formula  space group  case  theory  remark  result  experiment
Cs₂MgGe₃Se₈  P2₁2₁2₁, orthorhombic  -  B3LYP  it relaxed far from the starting structure  heat of formation -0.85 eV per atom  -
isoferroplatinum (FePt₃)  -  -  PBE+D3  in its own antiferromagnetic order  magnetic moment per atom 0.00 μB per atom  Fe0.25Pt0.75 (alloy, Fm-3m): saturation moment per atom = 0.94 μB (4.2 K, magnetization)
Ca₃Al₂Si₃O₁₂  Ia3̄d, cubic  -  HSE06+D3  -  modulus of elasticity in shear (isotropic) 113 GPa; Young's modulus of a randomly oriented polycrystal 279 GPa; isotropic transverse contraction ratio 0.237; elastic stiffness constant C11 338 GPa; elastic stiffness constant C12 96.0 GPa; elastic stiffness constant C13 96.0 GPa  shear modulus = 107 GPa (cubic garnet, single crystal, resonant ultrasound spectroscopy), Poisson's ratio = 0.234 (295 K, Voigt-Reuss-Hill average of measured elastic constants), C11 = 322 GPa (295 K, Brillouin scattering), C12 = 92.2 GPa (grossular garnet, single crystal, 300 K)
elpasolite cesium sodium bismuth chloride  -  -  HSE06+D3  -  unit-cell edge length a 10.753 angstrom  a = 10.839 Å (cubic double perovskite, single crystal, 300 K, X-ray diffraction)
SrIn2As2  P63/mmc  -  r2SCAN0  -  modulus of elasticity in shear (isotropic) 36.2 GPa; Young's modulus of a randomly oriented polycrystal 89.0 GPa; isotropic transverse contraction ratio 0.227; elastic stiffness constant C11 106 GPa; elastic stiffness constant C12 29.8 GPa; elastic stiffness constant C13 29.0 GPa  -
Ba₂ZrS₄  I4/mmm, tetragonal  -  LDA  -  unit-cell edge length a 4.883 angstrom; unit-cell edge length c 15.436 angstrom  a = 4.854, c = 15.911 Å (single crystal, 100 K, single-crystal X-ray diffraction)
CaMg₂Bi₂  P3̄m1, trigonal  -  r2SCANh  -  unit-cell edge length a 4.746 angstrom; unit-cell edge length c 7.702 angstrom  a = 4.73, c = 7.68 Å (diffraction)
KSbSe₂  P1̄, triclinic  structure from r2SCAN with the rVV10 vdW correction  r2SCAN+rVV10 with independent particles and HSE06's gap, where absorption reaches 1 per μm  -  calculated optical energy gap 2.17 eV  -
CaWO4  I41/a  -  revPBE+D3  -  optical permittivity ε_opt 3.76  electronic permittivity = 3.5 (single crystal, along c)
cubic cesium sodium iron chloride  -  -  RPBE  -  unit-cell edge length a 10.856 angstrom  a = 10.34 Å (295 K, powder X-ray diffraction)
calcium fluoride  Fm3̄m, cubic  -  PET-MAD (a learned potential that was trained on r2SCAN), at its own relaxed structure and not DFT's  -  heat of formation -4.26 eV per atom  formation enthalpy = -1228 kJ/mol (cubic)
Ru2MnGe  Fm-3m  -  r2SCAN+D4  -  heat of formation -0.37 eV per atom  -
rhombohedral boron carbide  R3̄m, rhombohedral  -  HSE  -  calculated E_gap 2.52 eV  band gap = 2.09 eV (boron carbide, exact stoichiometry not stated; later revised value)
holmium nitride  Fm3̄m, cubic  -  PBE+D3  -  heat of formation -1.87 eV per atom  formation enthalpy = -356 kJ/mol (rock salt)
tetragonal Na3PS4  P-421c  -  vdW-DF-cx  -  volume 21.2 Å³ per atom  volume = 21.44 Å³/atom (300 K, diffraction)
Heusler Ni₂TiIn  -  -  optB88-vdW  -  volume 14.3 Å³ per atom  -
L21 Pd₂HfGa  -  -  vdW-DF-cx  -  unit-cell edge length a 6.349 angstrom  -
ZrSeS  P3m1  -  GGA-PBE  -  unit-cell edge length a 3.742 angstrom; unit-cell edge length c 6.861 angstrom  -
α-strontium metasilicate  -  -  AM05  -  volume 15.0 Å³ per atom  volume = 14.87 Å³/atom (293 K, diffraction)
α-K₂Hg₃Sn₂S₈  -  structure from r2SCAN with the rVV10 vdW correction  LAK  -  calculated E_gap 1.78 eV  band gap = 2.39 eV (α, orthorhombic)
Rb₄Ge(P₂Se₆)₂  Pca2₁, orthorhombic  structure from r2SCAN with the rVV10 vdW correction  r2SCANh  -  calculated smallest direct gap 2.25 eV  -
CaFe₄Sb₁₂ skutterudite  -  -  rVV10  -  spin magnetic moment μS on the iron atom 0.62 μ_B  -
K₃NaSn₃Se₈  P4/nbm, tetragonal  structure from r2SCAN with the rVV10 vdW correction  HISS  -  calculated smallest direct gap 2.77 eV  -
hexagonal Laves phase CaMg₂  -  -  HSEsol  -  volume 28.1 Å³ per atom  volume = 28.62 Å³/atom (diffraction)